First-principles data

We ran G0W0 with spin-orbit coupling on BiNbO4 (P-1, triclinic) and found that its calculated band gap is 4.04 eV. Experimentally, it has an optical gap of 3.36 eV (at an unstated temperature, by diffuse reflectance, on a polycrystal).

We ran HSE06+D3 on Sn(SCN)F (Pnma, orthorhombic) and found that its calculated band gap is 3.58 eV.

We ran r2SCAN+rVV10 on UWC2 (Pnma, orthorhombic) and found that its calculated band gap is 0.00 eV.

We ran DFT-HSE06 on Tl2GeTeO6 (R3, rhombohedral) and found that its calculated band gap is 3.19 eV.

When Hg2SbI (P-4m2) (no spin) is calculated with r2SCAN+rVV10, the calculated band gap is 0.21 eV.

We ran DFT-HSE06 on Ca2SeCl2 (P-3m1, trigonal) and found that its calculated band gap is 4.31 eV.

We ran DD-r2SCANH with spin-orbit coupling on CuAl2AsSe2 (I-4m2, tetragonal) and found that its calculated band gap is 1.98 eV.

We ran DFT-HSE06 on CaMo2O7 (P2_1, monoclinic) and found that its calculated band gap is 5.29 eV.